Crystal & Space group & System & Functional & Result & observed \\
\hline
MnNi4 & Cmmm & - & r²SCAN & largest atomic magnetic moment 3.54 μ_B; magnetic polarization J 1.33 T; Fermi-level spin polarization magnitude 45 %; energy of the lowest non-ferromagnetic order relative to the ferromagnetic state 32 meV per magnetic atom & Ni0.8Mn0.2 (alloy): ordered moment 0.98 μB (for Mn, 96 K, in 20 kOe field, neutron diffuse scattering), saturation moment per atom 0.43 μB (96 K, at elevated temperature, not extrapolated to 0 K, magnetization) \\
Zn2Sn2Sb3As & C2 & (100) surface & r²SCAN+rVV10 & surface energy σ 0.69 J/m2 & - \\
Pt$_{3}$Bi$_{4}$Te$_{2}$ & P31m & - & r²SCAN & width of the photon-energy range with indefinite permittivity 0.00 eV; CIE 1976 a,b chroma 4; perceptual lightness L* 80; CIELAB a* 0.00; b* value -4; lowest principal plasma energy 4.39 eV & - \\
Sr$_{6}$MgSn(BO$_{3}$)$_{6}$ & R$\bar{3}$ & - & r²SCAN & rigidity modulus 48 GPa; elastic modulus 121 GPa & - \\
CaMgSiO$_{4}$ olivine & - & temperature: 300 & Boltzmann equation in r²SCAN & average lattice thermal conductivity at 300 K (r2SCAN) 6.85 W m-1 K-1; lattice thermal conductivity along the least conductive direction at 300 K (BTE, r2SCAN) 5.08 W m-1 K-1; lattice thermal conductivity anisotropy ratio κ$_{max}$/κ$_{min}$ at 300 K (BTE, r2SCAN) 1.53; mean phonon Γ/ω at 300 K (r2SCAN BTE) 1.54 %; wave-like tunneling fraction of the lattice thermal conductivity at 300 K from the Boltzmann transport equation with r2SCAN 6.21 % & thermal conductivity 3.31 W/(m K) (polycrystal, 98.3% dense, 308 K, steady state on a machined disk) \\
Sr$_{2}$Co(BO$_{3}$)$_{2}$ & C2/m & - & r²SCAN & volume 11.4 Å³/atom & - \\
YIn$_{3}$N$_{4}$ & Cm & temperature: 300 & HSE & lattice thermal conductivity along the c axis at 300 K (BTE, HSE06) 42.81 W m-1 K-1 & - \\
hexagonal La$_{2}$O$_{3}$ & - & - & HSE & lattice thermal conductivity along the a axis at 300 K from the Boltzmann transport equation with HSE06 3.44 W m-1 K-1; HSE06 phonon thermal conductivity in the b direction at 300 K from Boltzmann transport theory 3.44 W m-1 K-1; lattice thermal conductivity along the c axis at 300 K (BTE, HSE06) 3.26 W m-1 K-1; phonon mean free path at 50% cumulative lattice thermal conductivity at 300 K (BTE, HSE06) 9.3 nm; HSE06-BTE average κ$_{lat}$ at 300 K with no isotope scattering 3.38 W m-1 K-1; relative contribution of four-phonon processes to the scattering of heat-carrying modes at 300 K, from the Boltzmann transport equation with HSE06 20.3 % & - \\
Si2BP & I-42d & - & AMSET without the carriers' screening of phonons (r²SCAN's bands fitted to HSE06's, with spin-orbit coupling) & POP share of the total hole scattering rate at 600 K (pure crystal) 73 %; p-type power factor anisotropy at 600 K (AMSET, best-axis peak over worst-axis value at the same doping) 1.0; (S²σ)_max for hole doping along the highest-PF axis (AMSET, T = 600 K) 63.2 μW/(cm K²); AMSET electrical conductivity at 600 K for a hole concentration of 10¹⁹ cm⁻³ 153 S/cm; hole drift mobility μ computed using AMSET at a carrier density of 10¹⁹ cm⁻³ and 600 K 95 cm²/Vs & - \\
HfAsTe & Immm & (011) surface & r²SCAN+rVV10 & vacuum work function 5.01 eV & - \\
NaBa$_{3}$RuO$_{6}$ & R$\bar{3}$c & - & HSE & birefringence at 193 nm from the HSE06 band structure 0.116; real part of the complex refractive index at 193 nm from HSE06 bands 2.23 & - \\
Li$_{5}$Fe$_{5}$Cr$_{2}$O$_{12}$ & C2 & - & r²SCAN+U, with HSE06's ε∞ & wavenumber of the highest vibrational mode at the Brillouin zone center with TO–LO splitting 688 cm⁻¹ & - \\